hexagonal close-packed Re: calculated and measured properties

C66
- calculated, LDA: 188 GPa
- calculated, HSE06: 213 GPa
- calculated, vdW-DF-cx: 180 GPa
- calculated, PBE: 172 GPa
- calculated, r2SCAN+D3: 182 GPa
- calculated, BEEF-vdW: 173 GPa
- calculated, PBEsol: 183 GPa
- calculated, optB86b-vdW: 177 GPa
- calculated, r2SCAN: 182 GPa
- calculated, RPBE: 167 GPa
- calculated, PBE0: 235 GPa
- calculated, revPBE: 169 GPa
- calculated, revTPSS: 188 GPa
- calculated, rVV10: 168 GPa
- experiment: 171.4 GPa (hexagonal, single crystal, 298 K)

Superconducting temperature
- calculated, anisotropic Eliashberg theory in r2SCAN: 6.9 K
- calculated, isotropic Eliashberg theory in r2SCAN: 6.2 K
- calculated, r2SCAN: 6.2 K
- calculated, r2SCAN, by McMillan's formula: 6.5 K
- calculated, PBEsol + spin-orbit coupling, by Allen and Dynes formula: 1.8 K
- calculated, r2SCAN, by Allen and Dynes formula: 6.7 K
- calculated, PBEsol + spin-orbit coupling, by McMillan's formula: 1.8 K
- calculated, PBEsol + spin-orbit coupling: 1.6 K
- experiment: 1.698 K (hcp)
- experiment: 1.7 K (roughly)
- experiment: 1.697 K (hexagonal)
- experiment: 1.69 K

Debye temperature
- calculated, r2SCANh: 411 K
- calculated, r2SCAN+D4: 399 K
- calculated, LDA: 410 K
- calculated, HSEsol: 420 K
- calculated, PBE+D3: 402 K
- calculated, HSE06: 410 K
- calculated, revPBE: 387 K
- calculated, r2SCAN: 398 K
- calculated, PBEsol: 403.3 K
- calculated, HSE06+D3: 428 K
- calculated, rVV10: 388 K
- calculated, PBE: 391 K
- calculated, PBE0: 417 K
- calculated, BEEF-vdW: 391 K
- experiment: 429 K
- experiment: 421 K (hcp, from elastic constants)

Poisson's ratio
- calculated, optB86b-vdW: 0.295
- calculated, PET-OMAD-S (machine-learned potential): 0.325
- calculated, PBE0: 0.29
- calculated, r2SCAN: 0.299
- calculated, HSE06: 0.294
- calculated, rev-vdW-DF2: 0.295
- calculated, r2SCAN+D3: 0.3
- calculated, PBEsol: 0.298
- calculated, vdW-DF-cx: 0.296
- calculated, BLYP: 0.3
- calculated, PBE: 0.295
- calculated, r2SCAN+rVV10: 0.3
- calculated, EAM (force field): 0.307
- calculated, LDA: 0.295
- experiment: 0.26 (hexagonal, polycrystal, derived from measured elastic moduli)

Bulk modulus
- calculated, PBEsol, Reuss's bound at 300 K, on the crystal relaxed again in that: 383 GPa
- calculated, LDA: 408 GPa
- calculated, PBE0: 410 GPa
- calculated, vdW-DF2: 307 GPa
- calculated, r2SCAN: 388 GPa
- calculated, r2SCAN+D3: 401 GPa
- calculated, r2SCAN+rVV10: 401 GPa
- calculated, HSE06: 406 GPa
- calculated, PET-OMat-S (machine-learned potential): 331 GPa
- calculated, PBEsol: 401.1 GPa
- calculated, BLYP: 323 GPa
- calculated, B3LYP: 364 GPa
- calculated, PBE: 367 GPa
- calculated, PBE+D3: 385 GPa
- experiment: 369 GPa (hcp, dilatometric compression)
- experiment: 363.5 GPa (single crystal, 298 K, Reuss value from single-crystal elastic constants)
- experiment: 372 GPa (298 K, isothermal)

Band gap
- calculated, LDA+SOC: 0.00 eV
- calculated, r2SCAN: 0.00 eV
- calculated, PW91: 0.00 eV
- calculated, revPBE: 0.00 eV
- calculated, HSE06: 0.00 eV
- calculated, WC: 0.00 eV
- calculated, PBE: 0.00 eV
- calculated, PBEsol: 0.00 eV
- calculated, r2SCAN+rVV10: 0.00 eV
- calculated, TPSS: 0.00 eV
- calculated, rSCAN: 0.00 eV
- calculated, LDA: 0.00 eV
- calculated, rev-vdW-DF2: 0.00 eV
- calculated, revTPSS: 0.00 eV
- experiment: 0 eV (a metal, no gap)